GdCoIn5 (P4/mmm): calculated and measured properties

Lattice constant c. Calculations give 7.408 Å with PBEsol. Measurements give 7.469 Å (X-ray diffraction).

Lattice constant a. Calculations give 4.517 Å with PBEsol. In the lab it is 4.568 Å (single crystal, X-ray diffraction).